Cs2HgSn3S8 in P212121 by r2SCAN+D4 → lattice constant a 7.724 angstrom, unit-cell edge length b 12.414 angstrom, c 18.023 angstrom [experiment: a = 7.667, b = 12.341, c = 17.901 Å (293 K, diffraction, on the paper's own axes)]